Calculated properties

AlTaN₂ [P3̄m1, #164] | GGA-PBE | calculated density: 9.995 g/cc | average distance from each atom to its closest neighbor: 2.098 Å | a-axis lattice constant: 2.901 Å | lattice parameter c: 5.378 Å | mean distance between the aluminum site and the 6 closest atoms: 2.044 Å
SnSi₂Ge₃ [Cm, #8], Cm ordered phase, 50% dissimilar pairs | GGA-PBEsol | calculated density: 4.615 g/cc | average distance from each atom to its closest neighbor: 2.436 Å | a-axis lattice constant: 21.04 Å | unit-cell parameter b: 4.049 Å | lattice parameter c: 7.032 Å | conventional-cell β: 109.3 degrees
Ca2ZrTiO6 [P4/mmm] | GGA-PBE | calculated density: 4.048 g/cc | average distance from each atom to its closest neighbor: 2.141 Å | a-axis lattice constant: 5.659 Å | lattice parameter c: 4.039 Å | mean distance between the calcium site and the 12 closest atoms: 2.839 Å
ordered Al₀.₇₅In₀.₂₅N [Amm2, #38], Imm2-type ordering | r²SCAN | calculated density: 4.495 g/cc | average distance from each atom to its closest neighbor: 1.917 Å | a-axis lattice constant: 3.193 Å | unit-cell parameter b: 6.420 Å | lattice parameter c: 9.077 Å
zinc-blende ZnTe, (001) plane strained biaxially by +1% | GGA-PBE | calculated density: 5.381 g/cc | average distance from each atom to its closest neighbor: 2.685 Å | smallest first-neighbour distance of zinc: 2.685 Å | maximum first-shell bond length around zinc: 2.685 Å | strain perpendicular to the (001) plane: -1.068 % [measured: unstrained ZnTe (zincblende, F-43m): density = 5.636 g/cm³]
V₂Ta Laves phase [Fd3̄m, #227] | GGA-PBE | calculated density: 10.31 g/cc | average distance from each atom to its closest neighbor: 2.671 Å | a-axis lattice constant: 7.143 Å | mean distance between the tantalum site and the 16 closest atoms: 2.994 Å [measured: a = 7.16 Å (diffraction)]
ordered AlSe₀.₂₅S₀.₇₅ [Pm, #6] | GGA-PBEsol | calculated density: 2.502 g/cc | average distance from each atom to its closest neighbor: 2.319 Å | a-axis lattice constant: 5.494 Å | unit-cell parameter b: 3.649 Å | lattice parameter c: 9.370 Å | conventional-cell β: 90.70 degrees
Au [Fm-3m] | GGA-PBEsol | calculated density: 19.23 g/cc | average distance from each atom to its closest neighbor: 2.887 Å | a-axis lattice constant: 4.082 Å | mean distance between the gold site and the 12 closest atoms: 2.887 Å [measured: density = 19.3 g/cm³ (pure), a = 4.07 Å (cubic)]
Al2GeSiO7 [Cm] | GGA-PBEsol | calculated density: 3.833 g/cc | average distance from each atom to its closest neighbor: 1.705 Å | a-axis lattice constant: 6.352 Å | unit-cell parameter b: 7.838 Å | lattice parameter c: 4.925 Å | conventional-cell β: 109.6 degrees
AlGa₂SbAs₂ [P3m1, #156] | r²SCAN | calculated density: 4.859 g/cc | average distance from each atom to its closest neighbor: 2.488 Å | a-axis lattice constant: 4.131 Å | lattice parameter c: 10.13 Å | mean distance between the antimony site and the 4 closest atoms: 2.605 Å
Be₃CdS₃Se [P3m1, #156] | GGA-PBEsol | calculated density: 3.794 g/cc | average distance from each atom to its closest neighbor: 2.142 Å | a-axis lattice constant: 3.614 Å | lattice parameter c: 12.18 Å | mean distance between the beryllium site and the 4 closest atoms: 2.169 Å
MgSiAs₂ [Pna2₁, #33] | GGA-PBEsol | calculated density: 3.575 g/cc | average distance from each atom to its closest neighbor: 2.412 Å | a-axis lattice constant: 6.838 Å | unit-cell parameter b: 8.332 Å | lattice parameter c: 6.596 Å | mean distance between the arsenic site and the 4 closest atoms: 2.489 Å
gamma-Ni | GGA-PBEsol (remark: doubtful) | calculated density: 9.382 g/cc [measured: density = 8.9 g/cm³ (cubic, 293 K)]
LiBr [F4̄3m, #216] | GGA-PBEsol | calculated density: 2.946 g/cc | average distance from each atom to its closest neighbor: 2.514 Å | a-axis lattice constant: 5.807 Å | closest interatomic contact involving lithium: 2.514 Å [measured: LiBr (phase not stated): density = 3.464 g/cm³ (298 K, cubic)]
Re₃WS₃Se₅ [Pm, #6] | PBE+D3(BJ) | calculated density: 9.095 g/cc | average distance from each atom to its closest neighbor: 2.452 Å | a-axis lattice constant: 5.696 Å | unit-cell parameter b: 3.154 Å | lattice parameter c: 12.54 Å | conventional-cell β: 90.15 degrees
HfZr₂Ba₃O₉ [P3̄m1, #164] | GGA-PBE | calculated density: 6.771 g/cc | average distance from each atom to its closest neighbor: 2.279 Å | a-axis lattice constant: 5.963 Å | lattice parameter c: 7.303 Å | mean distance between the hafnium site and the 6 closest atoms: 2.096 Å
TlCuSSe [Pmm2, #25] | r²SCAN | calculated density: 6.564 g/cc | average distance from each atom to its closest neighbor: 2.411 Å | a-axis lattice constant: 4.083 Å | unit-cell parameter b: 4.098 Å | lattice parameter c: 5.730 Å | mean distance between the thallium site and the 4 closest atoms: 2.648 Å
ZrSi₅N₈ [I4̄, #82] | GGA-PBEsol | calculated density: 3.872 g/cc | average distance from each atom to its closest neighbor: 1.759 Å | a-axis lattice constant: 6.687 Å | lattice parameter c: 6.592 Å | mean distance between the zirconium site and the 4 closest atoms: 1.998 Å
Ta4Si3Ge [Pmmm], at 10 GPa | GGA-PBEsol | calculated density: 12.26 g/cc | average distance from each atom to its closest neighbor: 2.549 Å | mean distance between the tantalum site and the 12 closest atoms: 2.795 Å
Ta3Al3C5 [P63/mmc] | r²SCAN | calculated density: 9.298 g/cc | average distance from each atom to its closest neighbor: 2.083 Å | a-axis lattice constant: 3.251 Å | lattice parameter c: 26.69 Å | mean distance between the tantalum site and the 6 closest atoms: 2.296 Å
HfZr₂O₆ [Immm, #71] | GGA-PBEsol | calculated density: 7.848 g/cc | average distance from each atom to its closest neighbor: 2.180 Å | a-axis lattice constant: 3.572 Å | unit-cell parameter b: 5.052 Å | lattice parameter c: 10.71 Å | mean distance between the hafnium site and the 8 closest atoms: 2.178 Å
BiHfBaNaO₆ [F4̄3m, #216], uniaxial [110] strain of -1.5% | r²SCAN | calculated density: 7.571 g/cc | average distance from each atom to its closest neighbor: 2.212 Å | smallest first-neighbour distance of hafnium: 2.047 Å | maximum first-shell bond length around hafnium: 2.066 Å | strain averaged over the two transverse directions: 0.422 %
B1 ScN | GGA-PBEsol | calculated density: 4.398 g/cc | average distance from each atom to its closest neighbor: 2.233 Å | a-axis lattice constant: 4.466 Å | mean distance between the scandium site and the 6 closest atoms: 2.233 Å [measured: density = 4.21 g/cm³ (B1), a = 4.44 Å (diffraction)]
CO₂ [R32, #155] | GGA-PBE | calculated density: 2.592 g/cc | average distance from each atom to its closest neighbor: 1.397 Å | a-axis lattice constant: 6.646 Å | lattice parameter c: 6.635 Å | mean distance between the carbon site and the 4 closest atoms: 1.400 Å [measured: CO2 (solid, Pa-3): density = 1.562 g/cm³ (194.65 K, dry ice)]
NiPtGeSi [Pmn2₁, #31] | GGA-PBE | calculated density: 10.06 g/cc | average distance from each atom to its closest neighbor: 2.429 Å | a-axis lattice constant: 3.535 Å | unit-cell parameter b: 5.578 Å | lattice parameter c: 5.938 Å | mean distance between the nickel site and the 10 closest atoms: 2.644 Å
PbCo₆Sb [P4/mmm, #123] | GGA-PBE | calculated density: 10.73 g/cc | average distance from each atom to its closest neighbor: 2.621 Å | a-axis lattice constant: 3.751 Å | lattice parameter c: 7.503 Å | mean distance between the cobalt site and the 12 closest atoms: 2.653 Å
cubic antiperovskite SnCa₃O | GGA-PBE | calculated density: 3.713 g/cc | average distance from each atom to its closest neighbor: 2.625 Å | a-axis lattice constant: 4.849 Å | mean distance between the calcium site and the 2 closest atoms: 2.424 Å [measured: a = 4.827 Å (single crystal, 295 K, single-crystal X-ray diffraction)]
V₆O₇F₅ [Amm2, #38], Amm2 ordered phase, 60% dissimilar pairs | GGA-PBEsol | calculated density: 4.513 g/cc | average distance from each atom to its closest neighbor: 1.922 Å | a-axis lattice constant: 8.721 Å | unit-cell parameter b: 6.330 Å | lattice parameter c: 6.835 Å
Al₂ScIn₃N₆ [P31m, #157] | GGA-PBEsol | calculated density: 5.434 g/cc | average distance from each atom to its closest neighbor: 1.983 Å | a-axis lattice constant: 5.857 Å | lattice parameter c: 5.426 Å | mean distance between the indium site and the 4 closest atoms: 2.125 Å
WPbO₅ [Pc, #7] | GGA-PBE | calculated density: 7.724 g/cc | average distance from each atom to its closest neighbor: 1.930 Å | a-axis lattice constant: 3.794 Å | unit-cell parameter b: 3.907 Å | lattice parameter c: 13.68 Å | conventional-cell β: 92.42 degrees
ZrGeO₄ [Pmn2₁, #31] | GGA-PBE | calculated density: 5.519 g/cc | average distance from each atom to its closest neighbor: 1.962 Å | a-axis lattice constant: 3.122 Å | unit-cell parameter b: 9.409 Å | lattice parameter c: 4.667 Å | mean distance between the zirconium site and the 6 closest atoms: 2.096 Å
B2 ZnY [Pm3̄m, #221] | GGA-PBEsol | calculated density: 5.874 g/cc | average distance from each atom to its closest neighbor: 3.048 Å | a-axis lattice constant: 3.520 Å | mean distance between the yttrium site and the 8 closest atoms: 3.048 Å [measured: a = 3.578 Å (diffraction)]